Computed values

| Crystal | Space group | Case | Theory | Remark | Result | measured |
|---|---|---|---|---|---|---|
| MnBi2S4 | - | sheet, -0.5% biaxial strain in its plane | AM05 | - | valence band maximum below the vacuum level 5.36 eV | - |
| PtSSe | - | ultrathin sheet | r2SCAN meta-GGA | doubtful | conduction band minimum below the vacuum level 4.14 eV | - |
| ordered W0.75Mo0.25S2 | P-6m2 | - | GFN1-xTB (tight binding) | doubtful: it relaxed to a cell whose proportions differ from the given one's by over 8% | mean atomic volume 17.1 Å³/atom | - |
| ScAlN2 | P4/mmm | +1% biaxial strain in the (001) plane | DFT (PBE) | without LO-TO splitting | maximum zone-center phonon frequency (no LO-TO splitting) 623 cm⁻¹ | - |
| zinc-blende Si0.5Ge0.5 | F-43m | (110)-plane biaxial strain: +1.6% | DFT (PBE) | - | lowest ω_opt(Γ) (< 0 if imaginary) 382.9 cm⁻¹ | - |
| Ba2H3NO6 | P-62m | +1% uniaxial deformation along [0001] | r2SCAN meta-GGA | - | mean atomic volume 13.3 Å³/atom | unstrained Ba2H3NO6 (P-62m): volume = 13.09 Å³/atom (150 K, diffraction) |
| As2Ga4PSb | P-42m | - | GFN1-xTB (tight binding) | - | mean atomic volume 24.8 Å³/atom | - |
| ordered Hf0.75Ti0.25O2 | P4/mmm | - | r2SCAN meta-GGA | - | ΔHf -3.53 eV per atom | - |
| CdSSeZn | P3m1 | +1.5% biaxial strain parallel to (0001), zero out-of-plane strain | HSE06@PBE | - | computed min. direct gap 1.618 eV | Cd0.5Zn0.5S0.5Se0.5 (wurtzite, P63mc): band gap = 2.43 eV (film, 300 K, optical transmission) |
| Pt2Si2VZr | Pmn21 | ferromagnetic configuration | DFT-LDA | - | computed bandgap energy 0.00 eV | - |
| C5GePb6 | P3m1 | - | rVV10 | - | mean density of states in a window of roughly ±0.4 eV centred on EF 0.345 states/eV per atom | - |
| STeTi | - | ultrathin sheet, uniaxially strained in-plane by +1.5%, normal to a shortest lattice vector, remaining dimensions unchanged | DFT (PBEsol) | - | work function Φ 5.11 eV | - |
| PdPt4 | C2/m | (001)-plane biaxial strain: +1% | MACE-MPA-0 (machine-learned potential) | - | strain-induced change in total energy 1.998 meV atom⁻¹; mean in-plane normal stress in the tension-positive convention 2.012 GPa | - |
| GeN4Si2 | Pm | at 6 GPa | PET-OMAD-S (machine-learned potential) | - | mean atomic volume 10.8 Å³/atom | - |
| B6P | R-3m | at 6 GPa | DFT-LDA | without LO-TO splitting | maximum zone-center phonon frequency (no LO-TO splitting) 1105 cm⁻¹ | - |
| CGe2Si2 | R3m | at 1 GPa | DFT (PBE) | - | lattice parameter along the a axis 3.599 angstrom; lattice constant c 45.64 angstrom; D_calc 4.154 g cm⁻³; mean distance to the closest neighbouring atom 2.147 angstrom; ⟨dNN⟩ (C site, 4-fold coordination) 2.098 angstrom | - |